Computed values

r2SCAN meta-GGA predicts that GeSi5 [P3m1, trigonal] (on the lattice of SnSi5) has a calculated smallest direct gap of 1.466 eV.
DFT-LDA predicts that WZrO5 [I4mm, tetragonal] has a volume of 19.2 Å³/atom.
GFN1-xTB (tight binding) predicts that β-Si3N4 [P63/m] (-1% biaxial strain in the (10-10) plane) has a hole mass (harmonic mean over directions) of 1.691 m_e, an energy relative to the unstrained cell of 2.483 meV/atom and a mean in-plane stress, positive in tension of -3.546 GPa.
SCAN gives NiPt3Si4 [Pm, monoclinic] a density of states within about 0.2 eV of the Fermi level of 0.253 states/eV per atom.
SevenNet-0 (machine-learned potential) gives PtCo5Fe4 [Cmmm, orthorhombic] (remark: doubtful: it relaxed to a cell whose proportions differ from the given one's by over 8%) a volume of 11.9 Å³/atom.
vdW-DF-C09 predicts that RuCuAl2 [Cmme] (-1.2% uniaxial strain along [100]) has a calculated band gap of 0.00 eV.
DFT (PBE) gives wurtzite LiCl (remark: without LO-TO splitting) a highest zone-center phonon of 358 cm-1. Experiment gives LiCl (Fm-3m) a highest zone-centre phonon of 201 cm⁻¹ (film, far-infrared transmission).
HSE06@PBE gives SnOsO [Pmn21, orthorhombic] (+2.4% biaxial strain in the (001) plane) a calculated smallest direct gap of 1.613 eV.